First-principles data

r2SCAN+D4 gives lanthanum hafnate pyrochlore a heat of formation of -3.9 eV atom⁻¹.

r2SCAN+D4 gives KTiO(AsO4) (Pna21) a heat of formation of -2.4 eV atom⁻¹.

r²SCAN gives the Pd-Zr-In compound Pd₂ZrIn (Fm3̄m) a heat of formation of -0.8 eV atom⁻¹.

optB86b-vdW gives Li2 Mo1 O6 Te1 (P2₁/c) a heat of formation of -1.9 eV atom⁻¹.

optB88-vdW predicts that A-type lanthana has a heat of formation of -3.7 eV atom⁻¹. Experiment gives it a formation enthalpy of -1794.2 kJ/mol (hexagonal).

HSEsol predicts that sodium trititanate (P2₁/m) has a heat of formation of -3.0 eV atom⁻¹. In experiments on Na2Ti3O7 (P21/m), the formation enthalpy is -3481.9 kJ/mol (monoclinic, 298 K).

revPBE predicts that BaLa2In2S7 (Pbam) has a heat of formation of -1.5 eV atom⁻¹.

LDA gives inverse Heusler Fe2CoSi (F-43m) a heat of formation of -0.4 eV atom⁻¹.

SCAN predicts that the Au-Hf-Al compound Au₂HfAl (Fm3̄m) has a heat of formation of -0.7 eV atom⁻¹.

PET-OMATPES (a learned potential that was trained on r2SCAN), at its own relaxed structure and not DFT's gives orthorhombic ruthenium sesquisilicide a heat of formation of -0.6 eV atom⁻¹.

HSE06+D3 gives CsCl-type zirconium cobalt a heat of formation of -0.4 eV atom⁻¹. When it is measured, the formation enthalpy is -0.371 eV/atom (298 K, direct synthesis calorimetry).

vdW-DF-cx gives infinite-layer LaNiO₂ a heat of formation of -2.3 eV atom⁻¹.

r²SCAN gives iridium trisilicide (P6₃mc) a heat of formation of 0.1 eV atom⁻¹.

HSEsol predicts that LaCoGe3 (I4mm) has a heat of formation of -0.6 eV atom⁻¹.

SCAN gives NaCl-type terbium nitride a heat of formation of -1.9 eV atom⁻¹. In the lab, it shows a formation enthalpy of -350 kJ/mol (powder, 298 K, oxide melt solution calorimetry).

PBE+U predicts that bismuth tungstate (Pca2₁) has a heat of formation of -1.9 eV atom⁻¹. In experiments on it, the formation enthalpy is -1441 kJ/mol (oxide-melt solution calorimetry).

PBE0 predicts that MgB4 (Pnma) has a heat of formation of -0.2 eV atom⁻¹. Measurements on MgB4 (Pnma) find a formation enthalpy of -25.1 kcal/mol (298 K, high-temperature equilibrium).

MACE-MPA-0 (a learned potential that was trained on PBE), at its own relaxed structure and not DFT's gives cerium monosilicide (Pnma) a heat of formation of -0.7 eV atom⁻¹.

r²SCAN gives praseodymium lutetium selenide (PrLuSe₃) (Cmcm) a heat of formation of -2.2 eV atom⁻¹.

rev-vdW-DF2 predicts that zincblende aluminum phosphide (F4̄3m) has a heat of formation of -0.7 eV atom⁻¹. In the lab, it shows a formation enthalpy of -166.5 kJ/mol (single crystal, 298 K).

r2SCAN+rVV10 predicts that orthorhombic copper germanate has a heat of formation of -1.4 eV atom⁻¹.

optB86b-vdW gives HoN (Fm-3m) a heat of formation of -2.0 eV atom⁻¹. When it is measured, the formation enthalpy is -356 kJ/mol, or -1.84 eV/atom (rock salt).

r2SCAN0 predicts that chromium tetraphosphide (C2/c) has a heat of formation of -0.3 eV atom⁻¹.

r2SCAN0 predicts that the Hf-Au compound HfAu₃ (Pmmn) has a heat of formation of -0.5 eV atom⁻¹.

PBEsol gives MnP-type nickel monosilicide a heat of formation of -0.6 eV atom⁻¹. In the lab, it shows a formation enthalpy of -89.6 kJ/mol (298 K).

AM05 gives B2 RhGa (Pm-3m) a heat of formation of -0.7 eV atom⁻¹. When RhGa (Pm-3m) is measured, the formation enthalpy is -146 kJ/mol (give or take 0.024, by direct synthesis calorimetry).

HSEsol predicts that dibismuth trimolybdenum dodecaoxide (P2₁/c) has a heat of formation of -1.8 eV atom⁻¹.

r2SCAN+rVV10, corrected for spin-orbit coupling predicts that Tl2O3 (Ia-3) has a heat of formation of -0.8 eV atom⁻¹. As measured, it has a formation enthalpy of -98 kcal/mol (298 K).

r²SCAN predicts that 1T-chromium ditelluride has a heat of formation of -0.4 eV atom⁻¹.

r2SCAN+D3 predicts that YbP (Fm-3m) has a heat of formation of -1.5 eV atom⁻¹.

MACE-MPA-0 (a learned potential that was trained on PBE), at its own relaxed structure and not DFT's predicts that cobalt bromide (P3̄m1) has a heat of formation of -0.3 eV atom⁻¹. Measurements on it find a formation enthalpy of -55.5 kcal/mol, or -0.802 eV/atom (298 K).

HSEsol gives alpha-dicobalt silicide a heat of formation of -0.3 eV atom⁻¹. In experiments on Co2Si (Pnma), the formation enthalpy is -117.2 kJ/mol (298 K).